Computed values

| Compound | Space group | System | Theory | Result | lab value |
|---|---|---|---|---|---|
| Al3Ga3S6TeSe2 | Cm | +3% biaxial strain in the (001) plane, other dimensions held | HSE06 hybrid DFT | calculated smallest direct gap 1.634 eV; hole mass (harmonic mean over directions) 0.856 m_e; energy relative to the unstrained cell 11.04 meV/atom; mean in-plane stress, positive in tension 2.487 GPa | - |
| Pb2ZnSnTe4 | P4/mmm | at 1.5 gigapascals | HSE06 hybrid DFT | calculated band gap 0.00 eV | - |
| Ga2AlB2N5 | R3m | at 3 gigapascals | LAK | hole mass (harmonic mean over directions) 0.705 m_e | - |
| PtV2S6 | C2/m | uniaxial [010] strain of -2% | PBEsol+DMFT | largest lasting moment of a d shell in the paramagnet 0.059 μB; largest instantaneous moment of a d shell 1.749 μB; mass enhancement of the quasiparticles 1.044 | - |
| Ca2CdZnSe4 | Amm2 | - | HSE06 hybrid DFT | onset of strong absorption (10 per μm) 3.670 eV; reflectance at 589 nm 16.15 %; refractive index at 589 nm 2.344; extinction coefficient at 589 nm 0.000; refractive index at 193 nm 1.782; extinction coefficient at 193 nm 1.573 | - |
| YAlSi2 | P-3m1 | - | HSE06 hybrid DFT | formation energy -0.49 eV per atom | - |
| C22H24S2 | P-1 | at 1.5 gigapascals | r2SCAN+rVV10 | volume 8.2 Å³ per atom | C22H24S2 (P-1) at ambient pressure: volume = 9.79 Å³/atom (300 K, diffraction) |
| KTiTe2 | R3m | - | TM | magnetic moment 0.25 μB per atom | - |
| AlB2-type CrB2 | - | - | PBEsol+SOC | magnetic moment 0.19 μB per atom | - |
| ScTiPbN | P-3m1 | P-3m1 order with 17% unlike pairs | r2SCAN+SOC | formation energy -1.19 eV per atom | - |
| D022 VPt3 | I4/mmm | uniaxial [001] strain of -1% | PBEsol+DMFT | largest lasting moment of a d shell in the paramagnet 0.634 μB; largest instantaneous moment of a d shell 1.969 μB; mass enhancement of the quasiparticles 1.374 | - |
| HfSn2Se6 | C2/m | - | r2SCAN+rVV10 | formation energy -0.77 eV per atom | - |